compound; space group; case; theory; remark; result; expt.
orthorhombic MnFeGaO4; Imma; -; r2SCAN meta-GGA; -; calculated minimum vertical gap between the valence and conduction bands 0.48 eV; -
rhombohedral SrEuU2O8; R-3m; -; r2SCAN meta-GGA; -; enthalpy of formation -3.50 eV per atom; -
cubic ordered CsBa0.5Sr0.5F3; Fm-3m; -; GGA-PBE; -; calculated minimum vertical gap between the valence and conduction bands 5.79 eV; -
triclinic Li2TlBO3; P-1; -; r2SCAN meta-GGA; -; enthalpy of formation -2.07 eV per atom; -
orthorhombic Mg2Mn2AsBr5; Cmmm; -; r2SCAN+U+rVV10; -; magnetization M 0.00 μB/atom; -
tetragonal Cu2GaS2Br; I-4m2; gap: HSE06, wavelength: 589, thickness: 500; PBE with spin-orbit coupling, by independent particles and with the shift to HSE06's gap; -; electronic part of the relative permittivity at the IPA level with spin-orbit effects 6.60; -
hexagonal BaPoO3; P63mc; -; r2SCAN meta-GGA; -; enthalpy of formation -1.78 eV per atom; -
trigonal Na2NpF6; P321; -; r2SCAN+rVV10; -; "crystallographic density Dx 5.99 g cm⁻³; E_hull (compound itself excluded from the hull) -42 meV/atom; cohesion energy 5.01 eV per atom"; -
K2GeTeO6; R3; -; r2SCAN+rVV10; -; magnetization M 0.00 μB/atom; -
rhombohedral LaMg2Ni9; R-3m; -; r2SCAN meta-GGA; -; enthalpy of formation -0.19 eV per atom; -
monoclinic Co2F5; Cm; -; r2SCAN+U; -; enthalpy of formation -2.14 eV per atom; -
tetragonal Rb2LiTl2Cl5; P4/m; -; r2SCAN+rVV10; -; magnetization M 0.00 μB/atom; -
triclinic LiOsIF5; P-1; -; r2SCAN meta-GGA; -; V/N 18.4 Å^3/atom; -
PaB4; P4/mbm; -; r2SCAN meta-GGA; -; V/N 10.1 Å^3/atom; -
tetragonal CuNi2O3; I4/mmm; -; r2SCAN meta-GGA; -; magnetization M 0.00 μB/atom; -
hexagonal GdCo3Ni2; P6/mmm; transition: Curie; the spins' linear response (PBE+U, then mean field); -; "MFA Curie temperature from linear-response Jij 1237 K; linear-response Curie–Weiss temperature ΘCW 23 K"; -
antifluorite K2O; Fm-3m; -; AFQMC on cohesion (against r2SCAN+rVV10); -; AFQMC correction to E_coh -0.12 eV per atom; -
monoclinic CdCr2O5; C2/c; -; GGA-PBE; -; calculated VBM–CBM gap 0.00 eV; -
hexagonal boron oxide; P61; -; DD-r2SCANH; -; calculated VBM–CBM gap 11.70 eV; B2O3 (α, hexagonal, P3121): band gap = 9.0 eV
rhombohedral ScMoF6; R-3; -; r2SCAN+U; -; enthalpy of formation -3.53 eV per atom; -
triclinic La2Hf5O13; P1; -; HSE06 hybrid DFT; -; calculated VBM–CBM gap 5.54 eV; -
rhombohedral silver bismuth telluride; R3m; -; r2SCAN+rVV10; -; magnetization M 0.00 μB/atom; -
tetragonal GdRuPH; P4/nmm; -; r2SCAN meta-GGA; -; magnetization M 1.79 μB/atom; -
rhombohedral Li3Mg2CuTl; R3m; -; r2SCAN meta-GGA; -; "crystallographic density Dx 4.52 g cm⁻³; E_hull (compound itself excluded from the hull) 73 meV/atom; cohesion energy 2.13 eV per atom; DOS at EF 0.29 per eV per atom"; -
MnTcO3; P-1; -; r2SCAN+U; -; V/N 11.2 Å^3/atom; -
monoclinic tungsten trioxide; P21/c; -; r2SCAN meta-GGA; -; V/N 13.3 Å^3/atom; WO3 (P4/nmm): volume = 13.83 Å³/atom (diffraction)
antifluorite lithium telluride; Fm-3m; -; r2SCAN meta-GGA; -; "G 20 GPa; Young's modulus E 48 GPa"; -
tetragonal LiVO2F2; I41md; -; r2SCAN+rVV10, harmonic; -; "min ω_opt(Γ) (r2SCAN, < 0 if imaginary) 118 cm^-1; frequency of the top phonon branch at Γ at the r2SCAN level, ignoring LO-TO splitting 934 cm^-1; lowest r2SCAN phonon frequency at zone-boundary points q = G/2 (negative if imaginary) 72 cm^-1; max. imag. phonon freq. (r2SCAN, listed as negative, 0 if none) 0 cm^-1; highest r2SCAN phonon frequency 934 cm^-1; mean phonon wavenumber at the r²SCAN level 383 cm^-1"; -
tetragonal K2MgH4; I4/mmm; -; r2SCAN meta-GGA; -; calculated minimum vertical gap between the valence and conduction bands 4.38 eV; -
hexagonal chromium disilicide; P6422; -; r2SCAN meta-GGA; -; "crystallographic density Dx 5.17 g cm⁻³; E_hull (compound itself excluded from the hull) 21 meV/atom; cohesion energy 4.52 eV per atom"; density = 4980 kg/m³ (hexagonal)
orthorhombic lithium manganese oxide; Imma; -; r2SCAN+U; the magnetic order is undecided; "saturation magnetisation μ_0M_s 0.50 T; FM stabilisation energy against the most favourable competing order -7.7 meV per magnetic atom"; -
tetragonal Li3NiCu5Ge3; P4/nmm; -; the RPA on formation and cohesion (on PBEsol's orbitals); -; ΔEf^RPA -0.22 eV per atom; -